formula & space group & system & experiment & functional & remark & result \\
\hline
tetragonal SSiSn & P4/nmm & - & - & DFT-PBEsol & - & cell volume per atom 20 Å³/atom \\
trigonal P$_2$SrZn$_2$ & P$\bar{3}$m1 & - & - & DFT-PBE & - & direction-averaged hole mass m$_h$ (harmonic mean) 0.219 m_e \\
rhombohedral CoNi$_4$Si$_{10}$ & R$\bar{3}$m & -0.75% [0001] uniaxial strain & - & DFT (LDA) & - & calculated E$_g$ 0.0 eV \\
rhombohedral AsBrMo & R3m & - & - & DFT (LDA) & doubtful & static ε$_r$ 23 \\
hexagonal Ga$_2$InSb$_3$ & P6$_3$mc & - & - & PET-OMat-S+D3(BJ) (machine-learned potential) & - & stiffness matrix element C44 19.87 GPa; ν$_{VRH}$ 0.280; empirically predicted hardness H$_V$ 3.535 GPa; polycrystalline longitudinal elastic wave velocity v$_l$ 3.715 km/s; aggregate shear-wave velocity V$_S$ 2.054 km/s; Θ$_D$ (elastic) 217.1 K \\
CeRu2Si2 & I4/mmm, no. 139 & - & - & SevenNet-0 (machine-learned potential) & - & lowest zone-center optical phonon frequency (negative if imaginary) 78.87 cm^-1 \\
WS$_2$ (tungsten disulfide) & - & 2D sheet, +2% equibiaxial in-plane strain & - & DFT-HSE06 & - & calculated E$_g$ 2.0 eV \\
rhombohedral CN$_4$Ti$_5$ & R$\bar{3}$m & (11$\bar{2}$0) in-plane biaxial strain of -3% & - & PET-OMat-S (machine-learned potential) & - & E$_{strain}$ 31.38 meV/atom; average in-plane stress (σ$_{xx}$ + σ$_{yy}$)/2 (tensile > 0) -18.09 GPa \\
PtMoSe2Te2 & P3m1 & - & - & rev-vdW-DF2 & - & DOS within ~0.2 eV of E$_F$ 0.499 states/eV per atom \\
Ni6GaAl & P4/mmm & +1% biaxial strain in the (001) plane & - & DFT-PBEsol & - & lattice parameter a 3.558 Å; lattice constant c 6.960 Å; mass density 8.458 g/cm^3; avg. NN distance r$_{NN}$ 2.488 Å; minimum first-shell coordination distance d$_{min}$ of Al 2.487 Å; longest Al–neighbour distance in the first coordination sphere 2.516 Å \\
tetragonal LuNbO$_4$ (lutetium niobate) & P$\bar{4}$m2 & P = 4 GPa & - & DFT-r2SCAN & - & lattice parameter a 3.533 Å; lattice constant c 5.282 Å; mass density 8.360 g/cm^3; avg. NN distance r$_{NN}$ 2.068 Å; minimum first-shell coordination distance d$_{min}$ of Nb 2.003 Å; longest Nb–neighbour distance in the first coordination sphere 2.003 Å \\
orthorhombic NbS$_8$VW$_2$ & Pmm2 & (010) in-plane biaxial strain of -1.5% & - & PBE+D3(BJ) & - & magnetic moment 0.0 μB/atom \\
SnHgBi4Te8 & - & sheet & - & DFT-PBEsol & doubtful: the gap is so narrow that the bands may be inverted & direction-averaged hole mass m$_h$ (harmonic mean) 0.279 m_e \\
trigonal Ge$_2$Pd$_5$Ru$_2$Si$_2$ & P3m1 & - & - & WC & - & DOS within ~0.4 eV of E$_F$ 0.496 states/eV per atom \\
In & Im-3m & -1% uniaxial strain along [111] & - & SevenNet-l3i5 (machine-learned potential) & - & E$_{strain}$ -0.019 meV/atom; applied uniaxial stress (σ > 0 for tension) 0.022 GPa \\
monoclinic ordered Na$_{0.5}$Li$_{0.5}$AsSe$_2$ & Cm & uniaxial [010] strain of +2%, laterally clamped & - & DFT-HSE06 & - & calculated smallest direct gap 0.915 eV \\
Ta2O5 & Pbam & - & - & SevenNet-0 (machine-learned potential) & - & structural energy difference relative to the Pmmn form 66.46 meV/atom \\
hexagonal CsLaO$_2$ & P6$_3$/mmc & - & - & DFT-PBEsol & - & cell volume per atom 21 Å³/atom \\
B2 nickel monoaluminide & - & - & shear modulus = 71.5 GPa (polycrystal, 295 K), Young's modulus = 193 GPa (polycrystal, 295 K), Poisson's ratio = 0.307 & PET-OMat-S (machine-learned potential) & - & VRH shear modulus G 73.51 GPa; Young's modulus E in the Hill approximation 190.8 GPa; ν$_{VRH}$ 0.298; polycrystalline longitudinal elastic wave velocity v$_l$ 6.571 km/s; aggregate shear-wave velocity V$_S$ 3.524 km/s; Θ$_D$ (elastic) 511.5 K \\
WNbS2Se2 & P3m1 & - & - & vdW-DF2 & - & calculated E$_g$ 0.0 eV \\
tetragonal In$_2$NSb & P$\bar{4}$m2 & - & - & DFT-PBE & - & enthalpy of formation 0.3 eV per atom \\
tetragonal TiO$_2$ (titanium dioxide) & P4$_1$2$_1$2 & P = 4.5 GPa & TiO2 (phase not stated) at ambient pressure: band gap = 3.0 eV (298 K) & PBE0 & - & calculated E$_g$ 5.9 eV \\
tetragonal CaPd$_5$Se & P4/mmm & - & - & DFT-r2SCAN & without LO-TO splitting & ω$_{max}$(Γ) 229 cm^-1 \\
monoclinic CaNiO$_6$Si$_2$ & C2/c & +2% [001] uniaxial strain & - & MACE-MPA-0 (machine-learned potential) & - & E$_{strain}$ 2.220 meV/atom; applied uniaxial stress (σ > 0 for tension) 3.122 GPa \\
orthorhombic NbTi$_5$ & Pmmm & - & - & optB88-vdW & doubtful: it relaxed to a cell whose proportions differ from the given one's by over 8% & cell volume per atom 17 Å³/atom \\
orthorhombic CuF$_2$ (copper(II) fluoride) & Pbca & uniaxial [100] strain of +1%, laterally clamped & CuF2 (P21/c): ordered moment = 0.75 μB (for Cu, at 1.9 K, by neutron diffraction, on a powder) & HSEsol & - & calculated smallest direct gap 4.819 eV; maximum local spin moment 0.806 Bohr magnetons \\
BAs & P-6m2 & - & - & rev-vdW-DF2 & - & average electron effective mass 0.35 m_e \\
rhombohedral ordered Si$_{0.5}$Ge$_{0.5}$ & R3 & - & - & GFN1-xTB (tight binding) & - & VRH shear modulus G 38.51 GPa; Young's modulus E in the Hill approximation 98.95 GPa; stiffness matrix element C11 134.6 GPa; stiffness matrix element C12 52.94 GPa; stiffness matrix element C13 40.63 GPa \\
2H-copper scandium oxide & - & with the lattice vectors of CuInO$_2$ & - & DFT (LDA) & - & lowest zone-center optical phonon frequency (negative if imaginary) 65.03 cm^-1 \\
trigonal Si$_5$Sn & P3m1 & (0001) in-plane biaxial strain of +1.2% & - & DFT-PBEsol & doubtful: the gap is so narrow that the bands may be crossed or inverted & calculated E$_g$ 0.1 eV \\
trigonal Bi$_2$SbTe$_3$ & P3m1 & -1.2% [1$\bar{1}$00] uniaxial strain & - & PBE+D3(BJ) & - & average lateral strain 0.394 % \\
klockmannite CuSe & P63/mmc & +1.6% biaxial strain in the (0001) plane & unstrained CuSe (P63/mmc): volume = 19.31 Å³/atom (diffraction) & DFT-PBEsol & - & cell volume per atom 20 Å³/atom \\